Calculated properties

Task: estimate the phonons alone in r2SCAN, at 300 K result for rock-salt scandium arsenide.
Answer: mean free path of electrons at 300 K in r2SCAN, with any correction for spin-orbit coupling 29.6 nm and phonon-limited resistivity at 300 K in r2SCAN, with any correction for spin-orbit coupling 18.31 μΩ cm

Task: estimate the phonons alone in r2SCAN, at 300 K result for Sc₅AsSe₄ (space group Immm, no. 71).
Answer: mean free path of electrons at 300 K in r2SCAN, with any correction for spin-orbit coupling 3.3 nm and phonon-limited resistivity at 300 K in r2SCAN, with any correction for spin-orbit coupling 36.45 μΩ cm

Q: What does the Boltzmann equation for a metal (on r2SCAN's electron-phonon coupling, with PBEsol's spin-orbit correction) give for Sc₃HfN₄ (space group Cmmm, no. 65)?
A: The mean free path of electrons at 300 K in r2SCAN, with any correction for spin-orbit coupling is 17.1 nm, the phonon-limited resistivity at 300 K in r2SCAN, with any correction for spin-orbit coupling is 10.18 μΩ cm, the resistivity at 300 K of a square wire 8 nm wide in r2SCAN, with any correction for spin-orbit coupling is 24.9 μΩ cm, the Drude lifetime of the electrons at 300 K in r2SCAN, with any correction for spin-orbit coupling is 18.0 fs, the ratio of the highest to the lowest resistivity by direction is 1.03 and the phonon-limited resistivity at 300 K along the best direction is 10.08 μΩ cm.

Task: estimate the phonons alone in r2SCAN, at 300 K result for TiO (space group P-62m).
Answer: mean free path of electrons at 300 K in r2SCAN, with any correction for spin-orbit coupling 24.2 nm and phonon-limited resistivity at 300 K 24.90 μΩ cm
Experiment gives TiO (B1, Fm-3m) a resistivity of 285 μΩ cm (298 K).

Q: What does the Boltzmann equation for a metal (on r2SCAN's electron-phonon coupling, with PBEsol's spin-orbit correction) give for BaTa₇O₉ (space group P4/mmm, no. 123)?
A: The mean free path of electrons at 300 K in r2SCAN, with any correction for spin-orbit coupling is 8.4 nm, the phonon-limited resistivity at 300 K is 40.89 μΩ cm, the resistivity at 300 K of a square wire 8 nm wide in r2SCAN, with any correction for spin-orbit coupling is 53.4 μΩ cm, the Drude lifetime of the electrons at 300 K in r2SCAN, with any correction for spin-orbit coupling is 15.3 fs, the ratio of the highest to the lowest resistivity by direction in r2SCAN, with any correction for spin-orbit coupling is 10.06 and the phonon-limited resistivity at 300 K along the best direction in r2SCAN, with any correction for spin-orbit coupling is 28.62 μΩ cm.

Task: estimate the phonons alone in r2SCAN, at 300 K result for KNb7O9 (space group P4/mmm).
Answer: mean free path of electrons at 300 K in r2SCAN, with any correction for spin-orbit coupling 7.3 nm and phonon-limited resistivity at 300 K 41.20 μΩ cm

Q: What does phonons alone in r2SCAN, at 300 K give for strontium subnitride (space group R3̄m, no. 166)?
A: The mean free path of electrons at 300 K in r2SCAN, with any correction for spin-orbit coupling is 44.8 nm and the phonon-limited resistivity at 300 K in r2SCAN, with any correction for spin-orbit coupling is 8.43 μΩ cm.

Q: What does phonons alone in r2SCAN, at 300 K give for Ti4C3O (space group R-3m)?
A: The mean free path of electrons at 300 K in r2SCAN, with any correction for spin-orbit coupling is 4.9 nm and the phonon-limited resistivity at 300 K is 38.49 μΩ cm.

Task: estimate the phonons alone in r2SCAN, at 300 K result for antiperovskite Ni₃InN.
Answer: mean free path of electrons at 300 K in r2SCAN, with any correction for spin-orbit coupling 10.8 nm and phonon-limited resistivity at 300 K 25.55 μΩ cm

Q: What does phonons alone in r2SCAN, at 300 K give for C49 titanium disilicide?
A: The mean free path of electrons at 300 K in r2SCAN, with any correction for spin-orbit coupling is 14.2 nm and the phonon-limited resistivity at 300 K in r2SCAN, with any correction for spin-orbit coupling is 17.04 μΩ cm.

Q: What does the Boltzmann equation for a metal (on r2SCAN's electron-phonon coupling, with PBEsol's spin-orbit correction) give for LaPt₃Si (space group P4mm, no. 99)?
A: The mean free path of electrons at 300 K in r2SCAN, with any correction for spin-orbit coupling is 4.9 nm, the phonon-limited resistivity at 300 K is 36.30 μΩ cm, the resistivity at 300 K of a square wire 8 nm wide in r2SCAN, with any correction for spin-orbit coupling is 36.2 μΩ cm, the Drude lifetime of the electrons at 300 K in r2SCAN, with any correction for spin-orbit coupling is 8.0 fs, the ratio of the highest to the lowest resistivity by direction in r2SCAN, with any correction for spin-orbit coupling is 1.72 and the phonon-limited resistivity at 300 K along the best direction in r2SCAN, with any correction for spin-orbit coupling is 26.16 μΩ cm.
Measurements on LaPt3Si (P4mm) find a resistivity of 57.3 μΩ cm (polycrystal, 295 K).

Task: estimate the the Boltzmann equation for a metal (on r2SCAN's electron-phonon coupling, with PBEsol's spin-orbit correction) result for Pd₈Sn₂Ge (space group P4/mmm, no. 123).
Answer: mean free path of electrons at 300 K in r2SCAN, with any correction for spin-orbit coupling 17.2 nm, phonon-limited resistivity at 300 K 20.03 μΩ cm, resistivity at 300 K of a square wire 8 nm wide in r2SCAN, with any correction for spin-orbit coupling 62.4 μΩ cm, Drude lifetime of the electrons at 300 K in r2SCAN, with any correction for spin-orbit coupling 27.8 fs, ratio of the highest to the lowest resistivity by direction in r2SCAN, with any correction for spin-orbit coupling 1.05 and phonon-limited resistivity at 300 K along the best direction in r2SCAN, with any correction for spin-orbit coupling 19.70 μΩ cm

Task: estimate the the Boltzmann equation for a metal (on r2SCAN's electron-phonon coupling, with PBEsol's spin-orbit correction) result for Sc₂HfSe₄ (space group Cmmm, no. 65).
Answer: mean free path of electrons at 300 K in r2SCAN, with any correction for spin-orbit coupling 2.9 nm, phonon-limited resistivity at 300 K 64.84 μΩ cm, resistivity at 300 K of a square wire 8 nm wide in r2SCAN, with any correction for spin-orbit coupling 61.1 μΩ cm, Drude lifetime of the electrons at 300 K in r2SCAN, with any correction for spin-orbit coupling 4.9 fs, ratio of the highest to the lowest resistivity by direction in r2SCAN, with any correction for spin-orbit coupling 1.72 and phonon-limited resistivity at 300 K along the best direction in r2SCAN, with any correction for spin-orbit coupling 47.26 μΩ cm

Task: estimate the the Boltzmann equation for a metal (on r2SCAN's electron-phonon coupling, with PBEsol's spin-orbit correction) result for RuPtBe₂ (space group Fm3̄m, no. 225).
Answer: mean free path of electrons at 300 K in r2SCAN, with any correction for spin-orbit coupling 6.9 nm, phonon-limited resistivity at 300 K 9.34 μΩ cm, resistivity at 300 K of a square wire 8 nm wide in r2SCAN, with any correction for spin-orbit coupling 15.5 μΩ cm, Drude lifetime of the electrons at 300 K in r2SCAN, with any correction for spin-orbit coupling 8.9 fs, ratio of the highest to the lowest resistivity by direction in r2SCAN, with any correction for spin-orbit coupling 1.00 and phonon-limited resistivity at 300 K along the best direction in r2SCAN, with any correction for spin-orbit coupling 9.34 μΩ cm

Task: estimate the phonons alone in r2SCAN, at 300 K result for trinickel silicide (space group Pm3̄m, no. 221).
Answer: mean free path of electrons at 300 K in r2SCAN, with any correction for spin-orbit coupling 9.5 nm and phonon-limited resistivity at 300 K in r2SCAN, with any correction for spin-orbit coupling 36.35 μΩ cm

Task: estimate the the Boltzmann equation for a metal (on r2SCAN's electron-phonon coupling, with PBEsol's spin-orbit correction) result for thorium dodecaboride (space group Fm3̄m, no. 225).
Answer: mean free path of electrons at 300 K in r2SCAN, with any correction for spin-orbit coupling 24.3 nm, phonon-limited resistivity at 300 K in r2SCAN, with any correction for spin-orbit coupling 6.09 μΩ cm, resistivity at 300 K of a square wire 8 nm wide in r2SCAN, with any correction for spin-orbit coupling 15.6 μΩ cm, Drude lifetime of the electrons at 300 K in r2SCAN, with any correction for spin-orbit coupling 23.4 fs, ratio of the highest to the lowest resistivity by direction in r2SCAN, with any correction for spin-orbit coupling 1.00 and phonon-limited resistivity at 300 K along the best direction in r2SCAN, with any correction for spin-orbit coupling 6.09 μΩ cm

Q: What does the Boltzmann equation for a metal (on r2SCAN's electron-phonon coupling, with PBEsol's spin-orbit correction) give for Sc₄Bi₃Se (space group Cmmm, no. 65)?
A: The mean free path of electrons at 300 K in r2SCAN, with any correction for spin-orbit coupling is 7.4 nm, the phonon-limited resistivity at 300 K is 35.56 μΩ cm, the resistivity at 300 K of a square wire 8 nm wide in r2SCAN, with any correction for spin-orbit coupling is 51.5 μΩ cm, the Drude lifetime of the electrons at 300 K in r2SCAN, with any correction for spin-orbit coupling is 13.6 fs, the ratio of the highest to the lowest resistivity by direction in r2SCAN, with any correction for spin-orbit coupling is 1.13 and the phonon-limited resistivity at 300 K along the best direction in r2SCAN, with any correction for spin-orbit coupling is 33.51 μΩ cm.

Task: estimate the the Boltzmann equation for a metal (on r2SCAN's electron-phonon coupling, with PBEsol's spin-orbit correction) result for Sc₃Te₂Se₂ (space group C2/m, no. 12).
Answer: mean free path of electrons at 300 K in r2SCAN, with any correction for spin-orbit coupling 8.0 nm, phonon-limited resistivity at 300 K in r2SCAN, with any correction for spin-orbit coupling 39.70 μΩ cm, resistivity at 300 K of a square wire 8 nm wide in r2SCAN, with any correction for spin-orbit coupling 52.9 μΩ cm, Drude lifetime of the electrons at 300 K in r2SCAN, with any correction for spin-orbit coupling 15.0 fs, ratio of the highest to the lowest resistivity by direction 1.80 and phonon-limited resistivity at 300 K along the best direction 30.85 μΩ cm

Q: What does the Boltzmann equation for a metal (on r2SCAN's electron-phonon coupling, with PBEsol's spin-orbit correction) give for V₃W₅ (space group P4/mmm, no. 123)?
A: The mean free path of electrons at 300 K in r2SCAN, with any correction for spin-orbit coupling is 17.0 nm, the phonon-limited resistivity at 300 K is 5.84 μΩ cm, the resistivity at 300 K of a square wire 8 nm wide in r2SCAN, with any correction for spin-orbit coupling is 15.8 μΩ cm, the Drude lifetime of the electrons at 300 K in r2SCAN, with any correction for spin-orbit coupling is 21.0 fs, the ratio of the highest to the lowest resistivity by direction in r2SCAN, with any correction for spin-orbit coupling is 1.78 and the phonon-limited resistivity at 300 K along the best direction in r2SCAN, with any correction for spin-orbit coupling is 4.99 μΩ cm.

Task: estimate the phonons alone in r2SCAN, at 300 K result for CsCl-type ScAl.
Answer: mean free path of electrons at 300 K in r2SCAN, with any correction for spin-orbit coupling 13.7 nm and phonon-limited resistivity at 300 K in r2SCAN, with any correction for spin-orbit coupling 14.64 μΩ cm

Q: What does phonons alone in r2SCAN, at 300 K give for La₂O (space group P4/mmm, no. 123)?
A: The mean free path of electrons at 300 K in r2SCAN, with any correction for spin-orbit coupling is 1.9 nm and the phonon-limited resistivity at 300 K is 57.24 μΩ cm.

Task: estimate the the Boltzmann equation for a metal (on r2SCAN's electron-phonon coupling, with PBEsol's spin-orbit correction) result for Y₂CuSn₆ (space group Cmmm, no. 65).
Answer: mean free path of electrons at 300 K in r2SCAN, with any correction for spin-orbit coupling 11.7 nm, phonon-limited resistivity at 300 K in r2SCAN, with any correction for spin-orbit coupling 20.97 μΩ cm, resistivity at 300 K of a square wire 8 nm wide in r2SCAN, with any correction for spin-orbit coupling 32.7 μΩ cm, Drude lifetime of the electrons at 300 K in r2SCAN, with any correction for spin-orbit coupling 13.0 fs, ratio of the highest to the lowest resistivity by direction 3.69 and phonon-limited resistivity at 300 K along the best direction 13.85 μΩ cm

Q: What does phonons alone in r2SCAN, at 300 K give for Nb₂Si (space group I4/mcm, no. 140)?
A: The mean free path of electrons at 300 K in r2SCAN, with any correction for spin-orbit coupling is 4.5 nm and the phonon-limited resistivity at 300 K is 43.96 μΩ cm.

Task: estimate the the Boltzmann equation for a metal (on r2SCAN's electron-phonon coupling, with PBEsol's spin-orbit correction) result for AuInAl (space group P4/nmm, no. 129).
Answer: mean free path of electrons at 300 K in r2SCAN, with any correction for spin-orbit coupling 16.4 nm, phonon-limited resistivity at 300 K 8.29 μΩ cm, resistivity at 300 K of a square wire 8 nm wide in r2SCAN, with any correction for spin-orbit coupling 22.5 μΩ cm, Drude lifetime of the electrons at 300 K in r2SCAN, with any correction for spin-orbit coupling 13.1 fs, ratio of the highest to the lowest resistivity by direction in r2SCAN, with any correction for spin-orbit coupling 1.28 and phonon-limited resistivity at 300 K along the best direction in r2SCAN, with any correction for spin-orbit coupling 7.69 μΩ cm

Task: estimate the the Boltzmann equation for a metal (on r2SCAN's electron-phonon coupling, with PBEsol's spin-orbit correction) result for LiPt (space group P-6m2).
Answer: mean free path of electrons at 300 K in r2SCAN, with any correction for spin-orbit coupling 22.6 nm, phonon-limited resistivity at 300 K 5.38 μΩ cm, resistivity at 300 K of a square wire 8 nm wide in r2SCAN, with any correction for spin-orbit coupling 8.3 μΩ cm, Drude lifetime of the electrons at 300 K in r2SCAN, with any correction for spin-orbit coupling 22.1 fs, ratio of the highest to the lowest resistivity by direction in r2SCAN, with any correction for spin-orbit coupling 3.68 and phonon-limited resistivity at 300 K along the best direction in r2SCAN, with any correction for spin-orbit coupling 4.07 μΩ cm

Task: estimate the phonons alone in r2SCAN, at 300 K result for La2YO3 (space group P-3m1).
Answer: mean free path of electrons at 300 K in r2SCAN, with any correction for spin-orbit coupling 2.8 nm and phonon-limited resistivity at 300 K in r2SCAN, with any correction for spin-orbit coupling 49.66 μΩ cm

Q: What does phonons alone in r2SCAN, at 300 K give for 3R-calcium digermanide (space group R3̄m, no. 166)?
A: The mean free path of electrons at 300 K in r2SCAN, with any correction for spin-orbit coupling is 15.8 nm and the phonon-limited resistivity at 300 K in r2SCAN, with any correction for spin-orbit coupling is 51.93 μΩ cm.

Task: estimate the phonons alone in r2SCAN, at 300 K result for Sr4Zn (space group I4/mmm).
Answer: mean free path of electrons at 300 K in r2SCAN, with any correction for spin-orbit coupling 11.5 nm and phonon-limited resistivity at 300 K in r2SCAN, with any correction for spin-orbit coupling 27.50 μΩ cm

Q: What does phonons alone in r2SCAN, at 300 K give for Ti3GeN2 (space group P63/mmc)?
A: The mean free path of electrons at 300 K in r2SCAN, with any correction for spin-orbit coupling is 3.8 nm and the phonon-limited resistivity at 300 K in r2SCAN, with any correction for spin-orbit coupling is 42.43 μΩ cm.

Task: estimate the the Boltzmann equation for a metal (on r2SCAN's electron-phonon coupling, with PBEsol's spin-orbit correction) result for Sc₃Hf₂Sb₃ (space group P6₃/mcm, no. 193).
Answer: mean free path of electrons at 300 K in r2SCAN, with any correction for spin-orbit coupling 7.3 nm, phonon-limited resistivity at 300 K in r2SCAN, with any correction for spin-orbit coupling 31.04 μΩ cm, resistivity at 300 K of a square wire 8 nm wide in r2SCAN, with any correction for spin-orbit coupling 28.0 μΩ cm, Drude lifetime of the electrons at 300 K in r2SCAN, with any correction for spin-orbit coupling 15.6 fs, ratio of the highest to the lowest resistivity by direction 2.17 and phonon-limited resistivity at 300 K along the best direction 19.87 μΩ cm

Task: estimate the the Boltzmann equation for a metal (on r2SCAN's electron-phonon coupling, with PBEsol's spin-orbit correction) result for YPd5Sn (space group P4/mmm).
Answer: mean free path of electrons at 300 K in r2SCAN, with any correction for spin-orbit coupling 35.4 nm, phonon-limited resistivity at 300 K 7.42 μΩ cm, resistivity at 300 K of a square wire 8 nm wide in r2SCAN, with any correction for spin-orbit coupling 31.3 μΩ cm, Drude lifetime of the electrons at 300 K in r2SCAN, with any correction for spin-orbit coupling 41.3 fs, ratio of the highest to the lowest resistivity by direction in r2SCAN, with any correction for spin-orbit coupling 1.13 and phonon-limited resistivity at 300 K along the best direction in r2SCAN, with any correction for spin-orbit coupling 7.14 μΩ cm

Q: What does phonons alone in r2SCAN, at 300 K give for LaNi₂Rh₃ (space group P6/mmm, no. 191)?
A: The mean free path of electrons at 300 K in r2SCAN, with any correction for spin-orbit coupling is 3.8 nm and the phonon-limited resistivity at 300 K is 25.14 μΩ cm.